First-principles data

We ran r2SCAN meta-GGA on Si8C2Sn5Ge [Amm2] and found that its E_f is 0.39 eV/atom.

When LiZrAu4 [F-43m, No. 216] is calculated with MS0, the E_f is -0.39 eV/atom.

When Ni9Hf4Ti5 [P31m] is calculated with SCAN (remark: doubtful: it includes the strain energy of another functional's geometry), the E_f is -0.46 eV/atom.

We ran r2SCAN+SOC on Ba2GaAsP [Pmmn, No. 59] (remark: doubtful: it includes the strain energy of another functional's geometry) and found that its E_f is -1.05 eV/atom.

We ran MACE-MPA-0 (machine-learned potential) on Nb2CrB2 [P4/mbm, No. 127] and found that its E_f is -0.65 eV/atom.

When ordered InP0.2As0.8 [Imm2, No. 44] is calculated with HSE06 hybrid DFT, the E_f is -0.36 eV/atom.

When Mg3CdHgSeTe4 [P1] is calculated with PET-OMat-S+D3(BJ) (machine-learned potential), the E_f is -0.64 eV/atom.

We ran SOGGA on Sr2Ag2Ga [C2/c, No. 15] (remark: doubtful: it includes the strain energy of another functional's geometry) and found that its E_f is -0.28 eV/atom.

We ran DFT (PBEsol) on ordered AlAs0.6Sb0.4 [R3m, No. 160] and found that its E_f is -0.27 eV/atom.

We ran DFT (PBEsol) on Ta5VFeIr [Pmm2, No. 25] and found that its E_f is -0.26 eV/atom.

We ran PET-OMat-S (machine-learned potential) on Pb4CdS2Te3 [Cm] and found that its E_f is -0.41 eV/atom.

When HfRh6SiP3 [P-6] is calculated with PET-MAD-S 1.6 (machine-learned potential), the E_f is -0.93 eV/atom.

We ran r2SCAN meta-GGA on a sheet of Co2Te2ClBr [Pmm2, No. 25] (1 ML) (remark: doubtful: it includes the strain energy of another functional's geometry) and found that its E_f is -0.37 eV/atom.

When Zr3Rh2PdAl3 [P-62m] is calculated with r2SCAN meta-GGA, the E_f is -0.90 eV/atom.

We ran HSE06 hybrid DFT on MgCu5 [C2/m, No. 12] (remark: doubtful: it includes the strain energy of another functional's geometry) and found that its E_f is -0.03 eV/atom.

We ran r2SCAN meta-GGA on AgRa2ReS4O2 [I4/mmm, No. 139] and found that its E_f is -1.36 eV/atom.

When HfTaGe [Pnma, No. 62] is calculated with DFT-LDA (remark: doubtful: it includes the strain energy of another functional's geometry), the E_f is -0.62 eV/atom.

We ran DFT (PBEsol) on Mg2Pd3Zn4 [C2/m, No. 12] and found that its E_f is -0.47 eV/atom.

We ran r2SCAN+rVV10 on Y3Sc2AlN6 [C2/m, No. 12] and found that its E_f is -1.87 eV/atom.

We ran r2SCAN+rVV10 on ordered Sb2Se0.5Te2.5 [Imm2, No. 44] (remark: doubtful: it includes the strain energy of another functional's geometry) and found that its E_f is 0.02 eV/atom.

We ran HSE06 hybrid DFT on Zn2ZrTi3O10 [Cm, No. 8] and found that its E_f is -2.83 eV/atom.

When Mo3Se2S2Te2 [Cm, No. 8] is calculated with optB86b-vdW (remark: doubtful: it includes the strain energy of another functional's geometry), the E_f is -0.63 eV/atom.

When KIBr [C2/m, No. 12] is calculated with r2SCAN meta-GGA, the E_f is -1.39 eV/atom.

We ran r2SCAN+D3(BJ) on KCO2H [Cmcm, No. 63] and found that its E_f is -1.42 eV/atom. In experiments on it, the formation enthalpy is -679.7 kJ/mol (298.15 K, critically evaluated thermochemical data).

We ran WC on HfAu2Zn [Fm-3m] (remark: doubtful: it includes the strain energy of another functional's geometry) and found that its E_f is -0.47 eV/atom.

We ran DFT (PBEsol) on Ti3Fe3AsP2 [P-62m, No. 189] and found that its E_f is -1.01 eV/atom.

We ran vdW-DF-cx on Cu4InSn2Bi [Pmm2, No. 25] and found that its E_f is 0.08 eV/atom.

We ran HSE06 hybrid DFT on Th3Pt4 [R-3, No. 148] and found that its E_f is -1.38 eV/atom.

We ran DFT (PBEsol) on Co6Mg3AlSi2 [Immm, No. 71] and found that its E_f is -0.32 eV/atom.

When Be4Zn3CdS2Te6 [Fmm2] is calculated with DFT (PBEsol), the E_f is -0.42 eV/atom.

We ran HSE06 hybrid DFT on EuRu2As2 [I4/mmm] (remark: doubtful: it includes the strain energy of another functional's geometry) and found that its E_f is -0.84 eV/atom.

We ran r2SCAN meta-GGA on HgPb2Br4 [C2/m] and found that its E_f is -0.97 eV/atom.